Simulation summary

SCAN0 run on Sn2Pb3Se2Te3 (space group R3m) finished: calculated smallest direct gap = 1.228 eV
PBEsol0 run on ZnGa2SnN4 (space group I-42m), on the lattice of ZnGa2GeN4 finished: calculated smallest direct gap = 3.017 eV
DFT-PBEsol run on Rb2AsBr5 (space group I4mm) finished: calculated smallest direct gap = 2.726 eV
DFT-HSE06 run on BaHfN2 (space group P4/nmm) finished: calculated smallest direct gap = 2.360 eV [observed: smallest direct gap = 2.18 eV (298 K, diffuse reflectance)]
HSE12s run on FrInTe2 (space group P63/mmc) finished: calculated smallest direct gap = 1.214 eV
DFT-r2SCAN run on BaAg2Se2 (space group I41/amd) finished: calculated smallest direct gap = 2.297 eV
HSEsol run on GeTiO4 (space group Cmmm) finished: calculated smallest direct gap = 2.784 eV
r2SCAN50 run on La3YS6 (space group P3m1) finished: calculated smallest direct gap = 5.609 eV